With PET-OMat-S (machine-learned potential), we obtain for beta-tin (No. 141) (biaxially strained by -1% in the (001) plane) an average volume per atom of 28 Å³ per atom. Experiment gives unstrained Sn (I41/amd) a volume of 27.06 Å³/atom (298 K, diffraction).